Calculated properties

Formula, Space group, System, Method, Remark, Result, observed
AlSiAsTe, "F-43m, no. 216", -, hybrid DFT (HSE06), -, computed band gap 2.38 eV, -
Ti7B12, "Immm, no. 71", -, DFT (r2SCAN), -, ρ 4.54 g/cm^3; cohesive energy 6.71 eV atom⁻¹; electronic density of states at the Fermi level N(EF) 0.177 per eV per atom, -
Li6O4, "P2/m, no. 10", -, DFT (r2SCAN), -, ρ 2.11 g/cm^3; ΔE vs. competing phases 35 meV/atom; cohesive energy 3.85 eV atom⁻¹, -
NiSr3O4, "I-43m, no. 217", -, r2SCAN+U, -, mean atomic volume 15.1 Å3/atom, -
SnMn2SiO6, "Pm, no. 6", -, r2SCAN+U+rVV10, -, ρ 4.97 g/cm^3; ΔE vs. competing phases 48 meV/atom, -
NiAs-type VTe, -, -, r2SCAN+rVV10, -, ΔE vs. competing phases -76 meV/atom, -
Mg2Cr5C3, Pm, -, DFT (r2SCAN), -, largest atomic magnetic moment 2.26 μB; magnetic polarization J 0.01 T; absolute DOS spin polarization at EF 8 %, -
(103)-oriented V2FeO4 surface, "Fd-3m, no. 227", -, r2SCAN+rVV10, may be polar, surface formation energy 1.73 J/m², -
Mo4YN5, "Pca21, no. 29", -, DFT (r2SCAN), -, formation energy -0.83 eV atom⁻¹, -
NbBiSrO5, "Pnma, no. 62", -, r2SCAN+rVV10, -, computed band gap 3.34 eV, -
Cu11Ni2Co4, "R-3m, no. 166", -, DFT (r2SCAN), -, ρ 9.19 g/cm^3; ΔE vs. competing phases 49 meV/atom; cohesive energy 4.14 eV atom⁻¹; electronic density of states at the Fermi level N(EF) 0.50 per eV per atom, -
CoGa2, Fm-3m, -, DFT (LDA), -, mean atomic volume 14.1 Å3/atom, -
(131)-oriented Sn4Ba3Ge2 surface, "C2/m, no. 12", -, DFT (r2SCAN), -, surface formation energy 0.54 J/m², -
MgInSiN3, Cc, -, DFT (r2SCAN), -, mean atomic volume 12.1 Å3/atom, -
alpha-SnO, "P4/nmm, no. 129", NM calculation, r2SCAN+rVV10, -, mean atomic volume 17.2 Å3/atom, SnO (P4/nmm): volume 17.48 Å³/atom (diffraction)
Sc3O4, C2/c, -, DFT (r2SCAN), -, formation energy -3.62 eV atom⁻¹, -
(111)-oriented VZrNd2O6 surface, "P21/c, no. 14", -, DFT (r2SCAN), -, surface formation energy 1.38 J/m², -
W2MoN5, Cm, -, DFT (r2SCAN), -, formation energy -0.49 eV atom⁻¹, -
ZrY4Si, "P4mm, no. 99", -, DFT (r2SCAN), -, net magnetization 0.00 μ_B/atom, -
PdCoGe, "Pnma, no. 62", -, DFT (r2SCAN), -, mean atomic volume 13.4 Å3/atom, -
Rb3LiGe2Si2, Pnma, (001) surface, DFT (r2SCAN), -, surface formation energy 0.24 J/m², -
SnTh2O2, "I4/mmm, no. 139", -, DFT (r2SCAN), -, mean atomic volume 20.8 Å3/atom, -
Pd5IrMn2, "P4/mmm, no. 123", -, DFT (r2SCAN), -, K0 178 GPa, -
CuLiS, "F-43m, no. 216", -, hybrid DFT (HSE06), -, computed minimum vertical gap between the valence and conduction bands 2.35 eV, -
Ga3BiO6, "P-3, no. 147", NM calculation, r2SCAN+rVV10, -, mean atomic volume 12.2 Å3/atom, -
K6RbCs2P3, "P-3m1, no. 164", -, LAK, -, mean atomic volume 32.5 Å3/atom, -
Co3AsP, "P4/nmm, no. 129", -, r2SCAN+rVV10, -, ρ 6.94 g/cm^3; ΔE vs. competing phases 144 meV/atom; cohesive energy 4.54 eV atom⁻¹; electronic density of states at the Fermi level N(EF) 0.57 per eV per atom, -
FeBaTe3, "P-1, no. 2", -, DFT (r2SCAN), -, ρ 5.51 g/cm^3; ΔE vs. competing phases 59 meV/atom; cohesive energy 3.56 eV atom⁻¹; electronic density of states at the Fermi level N(EF) 0.10 per eV per atom, -
Ti2CuSbO6, "Amm2, no. 38", -, r2SCAN+rVV10, -, mean atomic volume 11.5 Å3/atom, -
K3As, "P63/mmc, no. 194", -, r2SCAN+rVV10, -, mean atomic volume 36.4 Å3/atom, volume 36.99 Å³/atom (diffraction)
TaHf2C, "P4/nmm, no. 129", -, DFT (r2SCAN), -, mean atomic volume 16.5 Å3/atom, -
(11-21)-oriented HoLiGe surface, "P-62m, no. 189", -, DFT (r2SCAN), -, surface formation energy 1.20 J/m², -